Simulation summary

We ran DFT-PBEsol on TaAu3 in Fm-3m, no. 225 (remark: doubtful: the cell and its end members may not have kept one structure) and found that its ΔE_mix vs. Im-3m Ta and Im-3m Au is -28.94 meV atom⁻¹. We ran DFT (r2SCAN) on Ta2VMoC2 in P3m1 and found that its enthalpy of formation is -0.53 eV/atom. We ran DFT-PBE on rock-salt SrS in Fm-3m and found that its volume is 27.8 Å³ per atom. As measured, SrS (Fm-3m) has a volume of 27.26 Å³/atom (diffraction). We ran PET-OMat-S (machine-learned potential) on LiBGeO4 in I-4, no. 82 (-0.8% equibiaxial strain in (001)) and found that its energy relative to the unstrained structure is 0.496 meV atom⁻¹ and its ⟨σ∥⟩ (tension positive) is -0.960 GPa. We ran DFT (r2SCAN) on HfTiCN in P3m1, no. 156 (lattice fixed to that of HfMoCN) and found that its DOS near EF (about ±0.2 eV) is 0.563 states/eV per atom, its average Fermi velocity is 3.230 10⁵ m/s, its ħω_p (directional average) is 4.108 eV, its Drude plasma frequency for light polarized in the basal plane is 3.790 eV, its intraband plasma frequency ωp (E ∥ c) is 4.681 eV and its direction-averaged resistivity scaling figure of merit (ρ0λ) is 11.16 10⁻¹⁶ Ω m². When C54 TiSi2 in Fddd, no. 70 is calculated with DFT-PBEsol, the lattice parameter a is 4.758 Å, the unit-cell parameter b is 8.177 Å, the lattice parameter c is 8.505 Å, the density is 4.177 g/cc, the average nearest-neighbor distance is 2.523 Å and the d_min(Ti–first shell) is 2.537 Å. In the lab, it shows a = 4.8, b = 8.268, c = 8.552 Å (diffraction, on the paper's own axes) and a density of 4.12 g/cm³ (X-ray density). We ran DFT-PBEsol on shandite-type Ni3Sn2S2 in R-3m, no. 166 and found that its lattice parameter a is 5.425 Å, its lattice parameter c is 13.02 Å, its density is 7.168 g/cc and its average nearest-neighbor distance is 2.315 Å. As measured, Ni3Sn2S2 (R-3m) has a = 5.465, c = 13.196 Å (powder X-ray diffraction) and a density of 6.97 g/cm³ (rhombohedral, calculated from X-ray cell). When B2 ScRu in Pm-3m, no. 221 (-1% equibiaxial strain in (001)) is calculated with PBEsol+SOC, the DOS near EF (about ±0.2 eV) is 0.893 states/eV per atom and the average Fermi velocity is 5.245 10⁵ m/s. We ran optB88-vdW on Rb in Im-3m, no. 229 and found that its DOS near EF (about ±0.2 eV) is 0.799 states/eV per atom and its average Fermi velocity is 7.589 10⁵ m/s. When antifluorite Li2Se (+1% equibiaxial strain in (111)) is calculated with GW (G0W0 from PBE), the computed Eg (direct) is 4.976 eV. We ran HSE06@PBE on ordered Sn0.25Si0.75C in P-43m, no. 215 and found that its computed band gap is 2.53 eV. We ran DFT-PBEsol on ordered Sc0.25In0.25Al0.5N in P4mm, no. 99 (remark: doubtful) and found that its direction-averaged hole mass mh (harmonic mean) is 0.545 mₑ.